DFT results

K2CdSiTe4 in I-42m was studied in DD-r2SCANH, where its theoretical energy band gap equals 2.28 eV.
Within DD-RSH-CAM+SOC, ZrTeHBr in #160 is found to have a theoretical energy band gap of 1.92 eV.
LuZrPSe in R3m was studied in LDA (VWN), where its theoretical energy band gap equals 0.00 eV.
Within r²SCAN, Hf2PtAl3 in #65 is found to have a theoretical energy band gap of 0.00 eV.
NaClF2 in #194 was studied in mBJ, where its theoretical energy band gap equals 5.23 eV.
Sr2Au2ZnSi5 in #38 (+1% uniaxial strain along [100]) was studied in HSE, where its theoretical energy band gap equals 0.00 eV.
In experiments on Mg3NSb (Pm-3m), the smallest direct gap is 1.3 eV (film, 295 K, optical absorption onset). Within rSCAN, cubic antiperovskite Mg3NSb is found to have a theoretical energy band gap of 1.20 eV.
Within r2SCAN0, ScAlN2 in P3m1 is found to have a theoretical energy band gap of 5.64 eV.
Within HSE, Cs2LiMoF6 in #225 is found to have a theoretical energy band gap of 4.47 eV.
Within r²SCAN, Al3As2Sb in #31 is found to have a theoretical energy band gap of 1.00 eV.
Within DFT-LDA, Nb2Mo3 in R-3m (at 6 GPa) is found to have a theoretical energy band gap of 0.00 eV.
Ca4Po3Te in #221 was studied in HSE, where its theoretical energy band gap equals 2.16 eV.
In the lab, unstrained MgO (magnesia, Fm-3m) shows a band gap of 7.8 eV. MgO in Fm-3m (+2.4% biaxial strain in the (110) plane) was studied in WC, where its theoretical energy band gap equals 4.28 eV.
In the lab, unstrained HgS (P3121) shows a band gap of 2.0 eV (red form). α-HgS (+3% biaxial strain in the (0001) plane) was studied in HSE06+D3(BJ), where its theoretical energy band gap equals 2.33 eV.
Experiment gives unstrained ZrRh (phase not stated) a band gap of 0 eV (a metal, no gap). Within r2SCAN+SOC, ZrRh in #62 (on the lattice of ZrAl) is found to have a theoretical energy band gap of 0.00 eV.
Within r²SCAN, Ag3In2GaO6 in #12 is found to have a theoretical energy band gap of 0.79 eV.
Within DD-r2SCANH, MgCdZnSe3 in #1 is found to have a theoretical energy band gap of 3.08 eV.
Within HSE, LaPt2Al3 in #191 is found to have a theoretical energy band gap of 0.00 eV.
Within DD-r2SCANH, β-SrBr2 in #225 is found to have a theoretical energy band gap of 6.68 eV.
Within r²SCAN, GaAl3BAs5 in #160 (-2.25% biaxial strain in the (0001) plane) is found to have a theoretical energy band gap of 0.61 eV.
Within r²SCAN, Hf3VSi2 in #65 is found to have a theoretical energy band gap of 0.00 eV.
BaSbAsBi in #8 was studied in vdW-DF-cx, where its theoretical energy band gap equals 0.00 eV.
Within r²SCAN, HfZrIn in P4/nmm (-2.4% biaxial strain in the (110) plane) is found to have a theoretical energy band gap of 0.00 eV.
Within r2SCAN+rVV10, NiIr7 in #225 is found to have a theoretical energy band gap of 0.00 eV.
Within GGA-PBEsol, Mg2InPN4 in #31 is found to have a theoretical energy band gap of 1.86 eV.
PbNb2GaSb2 in #115 (on the lattice of GeNb2GaSb2) was studied in MS2, where its theoretical energy band gap equals 0.00 eV.
When unstrained ZnSnP2 (I-42d) is measured, the band gap is 1.66 eV. chalcopyrite ZnSnP2 in #122 (+3% uniaxial strain along [110], other dimensions held) was studied in GGA-PBEsol, where its theoretical energy band gap equals 0.57 eV.
Na2Pb2S3 in #12 (+1.5% uniaxial strain along [001], other dimensions held) was studied in r²SCAN, where its theoretical energy band gap equals 1.53 eV.
YLaO3 in R32 was studied in HSE, where its theoretical energy band gap equals 5.38 eV.
Within AM05, TiIrCoGe in #119 is found to have a theoretical energy band gap of 0.00 eV.
Within HSE, CsTl2BiF6 in #146 is found to have a theoretical energy band gap of 5.25 eV.
AlB2N3 in #44 (-1% uniaxial strain along [010]) was studied in HSEsol, where its theoretical energy band gap equals 4.32 eV.